Computed values

tetragonal GaNiPd in P4/nmm by r²SCAN => out-of-plane (c-axis) ρλ product 10.86 10⁻¹⁶ Ω m²
CaMg2As2 in P-3m1 by GGA-PBEsol => bulk modulus 53 GPa
rhombohedral Ga<sub>5</sub>N<sub>3</sub>As<sub>2</sub> in R3m, under biaxial strain of -1% in the (10-10) plane by r²SCAN => V/N 15.3 Å³/atom
monoclinic BeMgH<sub>2</sub>F<sub>2</sub> in C2 by rev-vdW-DF2 (remark: doubtful: it includes the strain energy of another functional's geometry) => ΔH<sub>mix</sub> relative to BeHF (I212121) and MgHF (I212121) -7.518 meV/atom
tetragonal Zn<sub>2</sub>MgBeTe<sub>4</sub> in P-42m by MACE-MPA-0 (machine-learned potential) => polycrystalline shear modulus in the Voigt-Reuss-Hill approximation 19.73 GPa, Young's modulus (Voigt–Reuss–Hill average) 52.11 GPa, maximum zone-centre vibrational frequency of the computational cell 428.9 cm-1, ΔH<sub>mix</sub> relative to BeZn<sub>3</sub>Te<sub>4</sub> (P-43m) and BeMg<sub>3</sub>Te<sub>4</sub> (P-43m) 13.74 meV/atom, polycrystalline Poisson's ratio ν (Hill average) 0.320, polycrystalline P-wave velocity 3.940 km s⁻¹
Cu2ZnSnSeSTe2 in Cm by r²SCAN (remark: without LO-TO splitting) => top zone-centre optical mode 284 cm-1
LiYTe2 in I41/amd by LDA => calculated energy gap 0.66 eV
rhombohedral SnCdSSe in R-3m by HSE06 => calculated energy gap 0.60 eV
monoclinic SiSeS in P2/m by RPA@r2SCAN => ΔH<sub>mix</sub> relative to SiS<sub>2</sub> (P-3m1) and SiSe<sub>2</sub> (P-3m1) 19.54 meV/atom
Ag2MnPbTe4 in I-42m by r²SCAN => formation energy -0.23 eV/atom
orthorhombic Sc<sub>2</sub>S<sub>2</sub>Se in Immm by optB88-vdW => V/N 22.8 Å³/atom
hexagonal RuCaAs in P-6m2 by r²SCAN => formation energy -0.57 eV/atom
rhombohedral HgGeF<sub>6</sub> in R-3 by GGA-PBEsol => bulk modulus 22 GPa
orthorhombic TiBa<sub>2</sub>OS<sub>3</sub> in Immm by r²SCAN => V/N 22.6 Å³/atom
orthorhombic AlGa<sub>2</sub>ScN<sub>4</sub> in Pmm2 by r²SCAN => V/N 11.8 Å³/atom
NaRbAu2 in P4/mmm by LDA => V/N 24.3 Å³/atom
tetragonal Sn<sub>4</sub>AuPd in P4/mmm by r²SCAN => density of states within about 0.2 eV of the Fermi energy 0.354 states/eV per atom, directionally averaged bare plasma frequency 6.877 eV, bare in-plane plasma frequency ω<sub>p</sub>,ab 6.815 eV, Drude ħω_p (c-axis component) 6.999 eV, ρ<sub>0λ</sub> averaged over transport directions 11.15 10⁻¹⁶ Ω m², basal-plane ρλ 11.31 10⁻¹⁶ Ω m²
kesterite-type CZTSe by vdW-DF2 => V/N 26.4 Å³/atom; vs expt.: Cu2ZnSnSe4 (I-42m): volume 22.93 Å³/atom (diffraction)
Ni2ZrGe2 in I4/mmm by AM05 => lowest q = 0 optical phonon frequency ν<sub>opt</sub> (minus sign if imaginary) 112.2 cm-1
monoclinic AuCu<sub>3</sub>Ba<sub>8</sub> in C2/m by PET-MAD-S 1.6 (machine-learned potential) => polycrystalline shear modulus in the Voigt-Reuss-Hill approximation 9.95 GPa, Young's modulus (Voigt–Reuss–Hill average) 25.16 GPa, maximum zone-centre vibrational frequency of the computational cell 101.0 cm-1, ΔH<sub>mix</sub> relative to Ba<sub>2</sub>Cu (I4/mmm) and Ba<sub>2</sub>Au (I4/mmm) -1.432 meV/atom, polycrystalline Poisson's ratio ν (Hill average) 0.264, polycrystalline P-wave velocity 2.472 km s⁻¹
alpha-ZnP2 in P43212, -0.75% uniaxial strain along [001] by r²SCAN => V/N 19.6 Å³/atom; vs expt.: unstrained ZnP2 (P43212): volume 19.82 Å³/atom (diffraction)
Cd4ZnS4Se in R3m by r²SCAN => m<sub>e</sub>* 0.15 m0
FeAl in Pm-3m by r²SCAN => unit-cell edge length a 2.850 Å, ρ<sub>calc</sub> 5.940 g cm⁻³, mean nearest-neighbour distance 2.468 Å, mean bond length at the Fe site for 8-fold coordination 2.468 Å; vs expt.: a = 2.903 Å (CsCl type), density 5.6 g/cm³
tetragonal Ni<sub>2</sub>IrRuSi<sub>8</sub> in P4/mmm by GGA-PBEsol => intrinsic resistivity at 300 K 24.4 μΩ·cm
tetragonal BiTi<sub>2</sub>Zr<sub>2</sub>Sb in I4mm by WC => formation energy -0.49 eV/atom
tetragonal GaPtCoTi in I-4m2 by GGA-PBEsol => bulk modulus 211 GPa
monoclinic Ba<sub>2</sub>N<sub>2</sub>Cl in C2/c by HISS (remark: doubtful: a missing or small moment may come from starting with too little spin, or none) => density of states within about 0.2 eV of the Fermi energy 0.132 states/eV per atom
rhombohedral Al<sub>4</sub>ZnAs<sub>4</sub>S in R3m by r2SCAN+rVV10 => formation energy -0.69 eV/atom
monoclinic potassium hydrogen sulfide (KHS) in P2<sub>1</sub>/m by HSE12 (remark: without LO-TO splitting) => top zone-centre optical mode 2700 cm-1
tetragonal Bi<sub>2</sub>MgCaRb<sub>2</sub> in P-4m2 by r2SCAN+D3(BJ) => V/N 38.2 Å³/atom
hexagonal Ru<sub>6</sub>YP<sub>4</sub> in P-6m2 by LAK => density of states within about 0.4 eV of the Fermi energy 0.437 states/eV per atom
InGaB2N4 in I-42m by TASK => hole effective mass m<sub>h</sub>* harmonically averaged over directions 0.488 m0